{"compound": "CsCl-type iron monoaluminide", "method": "r²SCAN", "density of states within about 0.4 eV of the Fermi level [states/eV per atom]": 1.026, "spin polarisation near the Fermi level [%]": -79.30, "largest spin moment on one atom [μB]": 0.835, "experimental value": "ordered moment 0 μB (for Fe)"}
{"compound": "(010)-oriented monoclinic As2AuIn surface", "space_group": "C2/m", "system": "7.4 Å thick", "method": "GGA-PBEsol", "density of states within about 0.2 eV of the Fermi level [states/eV per atom]": 0.349}
{"compound": "tetragonal GeSi5VW2", "space_group": "I4mm", "method": "PET-OMat-S (machine-learned potential)", "elastic constant C44 [GPa]": 163.8, "Poisson's ratio (Hill average)": 0.197, "longitudinal speed of sound in a polycrystal [km/s]": 6.696, "transverse speed of sound in a polycrystal [km/s]": 4.113, "elastic Debye temperature [K]": 564.6}
{"compound": "rhombohedral CoGa4Ru2Sc", "space_group": "R-3m", "system": "Ir_Co center, sublattice concentration 1/4", "method": "DFT-LDA", "remark": "doubtful: it includes the strain energy of another functional's geometry", "substitution energy [eV]": -0.21}
{"compound": "cubic cesium tetrahydroborate (CsBH4)", "space_group": "F-43m", "method": "r²SCAN+D3(BJ)", "volume [Å³ per atom]": 16.0}
{"compound": "YAuAgAl", "space_group": "F-43m", "method": "optB88-vdW", "remark": "doubtful: it includes the strain energy of another functional's geometry", "energy of formation [eV per atom]": -0.60}
{"compound": "tetragonal CHf2N3Nb2", "space_group": "P4/mmm", "system": "V_Nb× center, calculated in a cell of 32 atoms", "method": "HSE", "density of states within about 0.4 eV of the Fermi level [states/eV per atom]": 0.277}
{"compound": "orthorhombic AuLaZn2", "space_group": "Cmcm", "method": "GGA-PBEsol", "bulk modulus [GPa]": 86}
{"compound": "orthorhombic AlBInP3", "space_group": "Imm2", "method": "SevenNet-l3i5+D3(BJ) (machine-learned potential)", "remark": "doubtful: it relaxed to a cell whose proportions differ from the given one's by over 8%; without LO-TO splitting", "top optical phonon [cm⁻¹]": 687}
{"compound": "monoclinic Al3GaIn2N7Sc", "space_group": "Cm", "method": "MACE-MPA-0 (machine-learned potential)", "energy of formation [eV per atom]": -0.87}
{"compound": "Hf2S3", "system": "film, in (010) orientation,, ca. 11 Å thick, outermost sulfur exchanged for tellurium", "method": "DFT-LDA", "density of states within about 0.2 eV of the Fermi level [states/eV per atom]": 0.389}
{"compound": "orthorhombic CoV5", "space_group": "Cmmm", "system": "v_V× center (next to 4 Co and 4 V), calculated in a cell of 36 atoms", "method": "HSE", "density of states within about 0.4 eV of the Fermi level [states/eV per atom]": 0.738}
{"compound": "(10-10)-oriented rhombohedral Al4Co2NiRh surface", "space_group": "R-3m", "system": "5.9 Å thick", "method": "GGA-PBEsol", "mean distance to the nearest neighbour [Å]": 2.393, "distance between the film's outermost nuclei [Å]": 4.669, "shortest distance between two atoms [Å]": 2.269}
{"compound": "CdHg2Zn3S6", "space_group": "P3m1", "system": "neutral S vacancy (next to 1 Hg and 3 Zn), 48-atom cell", "method": "DD-PBE0", "calculated widest gap near the Fermi level [eV]": 1.602, "calculated gap between filled and empty levels [eV]": 1.602}
{"compound": "rhombohedral In2Li3", "space_group": "R-3m", "method": "AM05", "energy of formation [eV per atom]": -0.31, "experimental value": "formation enthalpy -130.5 kJ/mol (298 K, solution calorimetry in liquid tin)"}
{"compound": "Pt2BiTe3", "space_group": "P-3m1", "system": "In substituting for Bi, 1 in 6", "method": "PET-OMAD-S (machine-learned potential)", "substitution energy [eV]": -0.17}
{"compound": "tetragonal FeNi7", "space_group": "P4/mmm", "system": "V_Fe× center, calculated in a cell of 32 atoms", "method": "r²SCAN", "mean outward shift of the defect site's first shell of neighbours [Å]": -0.028, "largest shift of a host atom [Å]": 0.041}
{"compound": "Sr2Ir3CuGa4", "space_group": "P-4m2", "system": "Ca substituting for Sr, 10% Ca", "method": "HSE", "density of states within about 0.4 eV of the Fermi level [states/eV per atom]": 0.365}
{"compound": "tetragonal BaPSc", "space_group": "P4/nmm", "method": "DFT-LDA", "density of states within about 0.4 eV of the Fermi level [states/eV per atom]": 1.098}
{"compound": "orthorhombic zinc metagermanate (ZnGeO3)", "space_group": "Pnma", "system": "Ru_Ge center, sublattice concentration 1/8", "method": "r²SCAN", "substitution energy [eV]": 2.36}
{"compound": "tetragonal Cl5Cs4Tl", "space_group": "I4", "system": "Tl_i× center, 40-atom supercell, elemental reference states", "method": "HSE", "defect formation energy [eV]": 1.58}
{"compound": "rhombohedral F6MoV", "space_group": "R-3", "system": "v_Mo× center, calculated in a cell of 32 atoms", "method": "PBEsol+U", "net spin moment of the cell [μB]": 14, "largest spin moment on one atom [μB]": 2.264}
{"compound": "rhombohedral ordered PbS0.5Se0.25Te0.25", "space_group": "R-3m", "system": "Ga_Pb center (next to 3 S and 3 Se), sublattice concentration 1/16", "method": "r²SCAN", "lattice constant a [Å]": 4.346, "lattice constant c [Å]": 42.57, "mean distance from the doped site to its 6 nearest neighbours [Å]": 2.918, "change in volume per atom [%]": -0.795}
{"compound": "orthorhombic Ag2GePbS4", "space_group": "Ama2", "system": "Ag_Ge× center, calculated in a cell of 32 atoms", "method": "r²SCAN", "mean outward shift of the defect site's first shell of neighbours [Å]": 0.241, "largest shift of a host atom [Å]": 0.381}